PtZn intermetallic (P4/nmm, tetragonal) by r2SCAN meta-GGA -> E_f -0.38 eV per atom
tungsten phosphide (WP) (P6_3/mmc, hexagonal), initial structure: wurtzite by DFT (PBEsol) -> cell volume per atom 17.4 A^3/atom; vs experiment: WP (Pnma): volume 14.39 Å³/atom (diffraction)
NaSbTe2 (P4mm, tetragonal) by HSE06 hybrid DFT -> electron effective mass 0.08 m0
InGa2AsSb2 (P3m1, trigonal), biaxial ε∥ = -1.2%, (0001) plane by HSE06 hybrid DFT -> calculated bandgap energy 0.00 eV
Al4Se3S3 (Cm, monoclinic), uniaxially strained by +1% along [001], zero transverse strain by evGW0@PBEsol -> calculated bandgap energy 2.52 eV
Sr2IrRuFe2Si4 (C222, orthorhombic) by DFT (PBEsol) -> density of states within about 0.2 eV of the Fermi energy 0.651 states/eV per atom, spin polarization around the Fermi energy -7.94 %, Hill-averaged shear modulus GH 68.83 GPa, E_Hill 166.5 GPa, Hill-averaged Poisson ratio 0.209, aggregate compressional wave velocity VP 5.250 km s⁻¹
Ti3LiAl2 intermetallic (Cmmm, orthorhombic) by HSE06 hybrid DFT -> cell volume per atom 16.0 A^3/atom
magnesium zinc oxide (MgZn2O3) (I-4m2, tetragonal), biaxial ε∥ = +1%, (001) plane by PBEsol on HSE06 bands+SOC -> spherically averaged electron mobility μn (300 K) 246.4 cm²/Vs, mean μe in the strained plane at 300 K 248.6 cm²/Vs, mobility of electrons along the normal to the strained plane at T = 300 K 242.0 cm²/Vs
zirconium tantalum vanadium silicide (ZrTaVSi6) (P2, monoclinic) by PBEsol+DMFT -> maximum long-time d-shell magnetic moment in the paramagnetic phase 0.168 Bohr magnetons, max. d-shell μ_inst 1.855 Bohr magnetons, quasiparticle mass enhancement 1/Z 1.104
Ga3Al3TeSe2S3 (P31m) by HSE06+D3(BJ) -> calculated bandgap energy 1.80 eV
RbClF (I4/mmm, tetragonal) by DFT (PBEsol) -> static dielectric constant 8.5
iron germanium sulfide (Fe2GeS4) (I-42m, tetragonal) by PET-OMat-S (machine-learned potential) -> E_f -0.25 eV per atom
lanthanum scandium sulfide (LaScS2) (P4/mmm, tetragonal), in the unit cell of LaYS2 by r²SCAN+rVV10 -> calculated bandgap energy 0.00 eV
Ba2Mn3As2O2 (I-4m2, tetragonal) by DFT (PBEsol) -> E_f -1.29 eV per atom
Cd5S4Se (R3m, rhombohedral) by PET-OMat-S (machine-learned potential) -> cell volume per atom 26.9 A^3/atom
Y2In2S (R-3m), +2% biaxial strain in the (0001) plane, other dimensions held by HSE12s+SOC -> density of states within about 0.2 eV of the Fermi energy 0.514 states/eV per atom, ΔE vs. the undeformed cell 7.441 meV atom⁻¹, average in-plane stress (tensile positive) 2.152 GPa
Ti3Pt3Ge2Sn (I-4m2, tetragonal) by DFT (PBEsol) -> E_f -0.87 eV per atom
thallium lanthanum telluride (TlLaTe2) (R3m, rhombohedral) by DFT (PBEsol) -> calculated bandgap energy 0.82 eV
LiAg3TiSe2S2 (Cmm2, orthorhombic) by DFT-LDA (remark: doubtful: it includes the strain energy of another functional's geometry) -> mixing energy relative to LiAg3TiSe4 and LiAg3TiS4 in the P-43m structure -1.582 meV atom⁻¹
CsBeBrCl2 (Cc, monoclinic), uniaxially strained by +2.4% along [100], zero transverse strain by DFT (PBEsol) -> ΔE vs. the undeformed cell 1.175 meV atom⁻¹, uniaxial stress σ (positive in tension) 0.487 GPa
Cu3AsS2Se2 (C2, monoclinic) by HSE03 (remark: doubtful) -> calculated bandgap energy 0.58 eV
Na2Cu2TiTe4 (C2/m) by HSE06 hybrid DFT -> cell volume per atom 24.8 A^3/atom
strontium silver selenide (SrAg2Se2) (P-3m1, trigonal) by DFT (PBEsol) -> calculated bandgap energy 0.41 eV
magnesium zinc sulfide (Mg3Zn5S8) (P3m1, trigonal) by r2SCAN meta-GGA -> cell volume per atom 20.7 A^3/atom